First-principles data

Formula, Space group, experimental value, Functional, Theoretical band gap [eV]
trigonal Ti5TaAl2C4, "P3m1, no. 156", -, DFT (PBEsol), 0.00
trigonal Ca2OsO6, "P-3, no. 147", -, hybrid DFT (HSE06), 1.96
cubic Mg6HfO8, "Fm-3m, no. 225", -, DD-RSH-CAM, 8.18
AgHgPS4, Pc, band gap = 2.63 eV (optical band gap), B3PW91, 2.89
trigonal SiBiSe3, "P-31m, no. 162", -, LC-ωPBE, 5.09
monoclinic Sn2Ge2S2TeSe, "Pm, no. 6", -, rVV10, 0.82
triclinic GePb2Si2C4Sn, "P1, no. 1", -, hybrid DFT (HSE06), 1.20
rhombohedral ScIn3Te6, "R3, no. 146", -, hybrid DFT (HSE06), 0.48